{"formula": "In₆GaN₂As₅", "sg": "R3m, no. 160", "xc": "r²SCAN", "unit-cell edge length a [angstrom]": 4.045, "lattice parameter c [angstrom]": 70.28}
{"formula": "InGa₂P₂Sb", "sg": "Cm, no. 8", "xc": "r²SCAN", "unit-cell edge length a [angstrom]": 13.57, "b-axis length [angstrom]": 4.117, "lattice parameter c [angstrom]": 5.840}
{"formula": "CrAl", "sg": "P4/nmm, no. 129", "xc": "r²SCAN", "unit-cell edge length a [angstrom]": 2.974, "lattice parameter c [angstrom]": 5.818, "density [g/cm3]": 5.098, "mean NN distance [angstrom]": 2.492, "minimum nearest-neighbour distance [angstrom]": 2.424}
{"formula": "KGeVCl₆", "sg": "P312, no. 149", "xc": "r²SCAN", "unit-cell edge length a [angstrom]": 6.521, "lattice parameter c [angstrom]": 6.827}
{"formula": "Hf₂ZrMo₃N₆", "sg": "P6̄2m, no. 189", "xc": "r²SCAN", "unit-cell edge length a [angstrom]": 5.114, "lattice parameter c [angstrom]": 5.820, "density [g/cm3]": 10.33, "mean NN distance [angstrom]": 2.200, "minimum nearest-neighbour distance [angstrom]": 2.156}
{"formula": "Co2P2O7", "sg": "P21/c", "expt.": "a = 8.924, b = 8.366, c = 9.016 Å (monoclinic alpha, P21/c setting, powder X-ray diffraction, on the paper's own axes)", "xc": "HSE", "remark": "not the ground state", "unit-cell edge length a [angstrom]": 4.505, "b-axis length [angstrom]": 9.843, "lattice parameter c [angstrom]": 5.453}
{"formula": "La₄PdPS₂", "sg": "P2/m, no. 10", "xc": "r²SCAN", "unit-cell edge length a [angstrom]": 7.329, "b-axis length [angstrom]": 4.207, "lattice parameter c [angstrom]": 7.354, "density [g/cm3]": 5.856, "mean NN distance [angstrom]": 2.975, "angle between the a and c axes of the conventional cell [degrees]": 108.7}
{"formula": "NpCo2Si2", "sg": "I4/mmm", "case": "Al substituting for Co, 10% Al", "xc": "GGA-PBEsol", "remark": "not the ground state", "unit-cell edge length a [angstrom]": 3.817, "lattice parameter c [angstrom]": 9.812, "average nearest-neighbor distance at the 4-coordinate dopant site [angstrom]": 2.401, "per-atom volume change ΔV/V0 [%]": 1.538}
{"formula": "CuAu₂Te₄", "sg": "C2/m, no. 12", "case": "Br at the Te position (7-fold site), sublattice concentration 1/16", "xc": "GGA-PBEsol", "unit-cell edge length a [angstrom]": 12.84, "b-axis length [angstrom]": 4.218, "lattice parameter c [angstrom]": 7.399, "average nearest-neighbor distance at the 7-coordinate dopant site [angstrom]": 3.125, "per-atom volume change ΔV/V0 [%]": 0.275}
{"formula": "Cd₈Se₃Te₅", "sg": "Cm, no. 8", "case": "As at the Te position (site 2 of 3), sublattice concentration 1/10", "xc": "r²SCAN", "unit-cell edge length a [angstrom]": 8.914, "b-axis length [angstrom]": 18.04, "lattice parameter c [angstrom]": 7.801, "average nearest-neighbor distance at the 4-coordinate dopant site [angstrom]": 2.608, "per-atom volume change ΔV/V0 [%]": -1.477}
{"formula": "MgLaRu", "sg": "P31m, no. 157", "xc": "r²SCAN", "unit-cell edge length a [angstrom]": 7.295, "lattice parameter c [angstrom]": 4.297}
{"formula": "RhPt₂CuAl₈", "sg": "P422, no. 89", "case": "Zn at the Al position, sublattice concentration 1/16", "xc": "GGA-PBEsol", "unit-cell edge length a [angstrom]": 5.987, "lattice parameter c [angstrom]": 5.202, "average nearest-neighbor distance at the 15-coordinate dopant site [angstrom]": 2.989, "per-atom volume change ΔV/V0 [%]": -0.113}